Calculations on Co₂IrPd (P2₁/m) with DFT-HSE06 yield a calculated E_gap of 0.00 eV.

With DFT-HSE06, we obtain for La₄SnPTe₂ (P2/m) a calculated E_gap of 0.00 eV.

Calculations on ScGaInYN₄ (Pm) with DFT-HSE06 yield a calculated E_gap of 2.67 eV.

With DFT-PBEsol, we obtain for 2H delafossite InAgO₂ a calculated E_gap of 0.29 eV. When InAgO2 (α, delafossite, R-3m) is measured, the band gap is 1.9 eV.

With DFT-HSE06, we obtain for Y₃PbC (Pm3̄m) (biaxially strained by +1.6% in the (110) plane, cell otherwise fixed) a calculated E_gap of 0.00 eV.

Calculations on SnSe (Pm3̄m) (cell parameters taken from SnTe) with DFT-HSE06 yield a calculated E_gap of 0.00 eV. As measured, unstrained SnSe (orthorhombic distorted rocksalt) has a band gap of 0.9 eV.

Calculations on Y₅ScZn₆ (Immm) with DFT-PBEsol yield a calculated E_gap of 0.00 eV.

Calculations on ordered Ba₀.₅Sr₀.₅NbO₃ (Fm3̄m) with DFT-HSE06 yield a calculated E_gap of 0.00 eV.

With PBEsol+DMFT, we obtain for Ba₂ReNiO₆ (Fm3̄m) a calculated E_gap of 0.00 eV.

With DD-RSH-CAM, we obtain for Ba₃Sr₂CaO₆ (C2) a calculated E_gap of 5.22 eV.

Calculations on Ta4Ir5P5 (I-4) with DFT-r2SCAN yield a calculated E_gap of 1.10 eV.

Calculations on MgSnF₆ (Fm3̄m) with DFT-HSE06 yield a calculated E_gap of 7.48 eV.

With DFT-r2SCAN, we obtain for HgZn3Se3Te (Imm2) a calculated E_gap of 0.50 eV.

Calculations on Ca₃TaTi₂O₉ (P3̄m1) with PBEsol+DMFT yield a calculated E_gap of 0.00 eV.

With DFT-r2SCAN, we obtain for Ti4Ag3 (I4/mmm) a calculated E_gap of 0.00 eV.

Calculations on NpSn3 (Pm-3m) (+4.5% biaxial strain in the (001) plane, other dimensions held) with DFT-HSE06 yield a calculated E_gap of 0.00 eV. As measured, unstrained NpSn3 (Pm-3m) has a band gap of 0 eV (a metal, no gap).

Calculations on wurtzite ZnSe (P63mc) (+3% uniaxial strain along [11-20], other dimensions held) with GLLB-SC yield a calculated E_gap of 2.05 eV. Experiment gives unstrained ZnSe (wurtzite, P63mc) a band gap of 2.83 eV (300 K).

Calculations on NbMoSn2S8 (C2/m) with DFT-PBEsol yield a calculated E_gap of 0.00 eV.

Calculations on FePd4Au (Pmmm) (spins parallel) with mBEEF yield a calculated E_gap of 0.00 eV.

With GAM, we obtain for Ca2Bi2S7 (Imma) (on the lattice of Sr2Bi2S7) a calculated E_gap of 0.00 eV.

Calculations on CaIn₂As (P4/mmm) with sX-LDA yield a calculated E_gap of 0.00 eV.

Calculations on CO₂ (P4₂/mnm) (P = 6 GPa) with DFT (LDA) yield a calculated E_gap of 6.42 eV.

Calculations on Sn2MnSe3S3 (Cm) (+0.5% biaxial strain in the (001) plane) with DFT-HSE06 yield a calculated E_gap of 0.30 eV.

With DFT-HSE06, we obtain for Tl2CuMnCl6 (C2/m) (spins parallel) a calculated E_gap of 0.00 eV.